First-principles data

tetragonal yttrium orthoniobate | GGA-PBE | volume per atom: 12.7 Å³/atom; vs measured: YNbO4 (C2/c): volume 12.36 Å³/atom (diffraction)
V2TcSi (P42/mmc) | r²SCAN | volume per atom: 12.9 Å³/atom
PbSrO2 (Cm, no. 8) | r2SCAN+rVV10 | volume per atom: 17.3 Å³/atom
GaRh4Co3 (Im-3m, no. 229) | GGA-PBE | volume per atom: 13.3 Å³/atom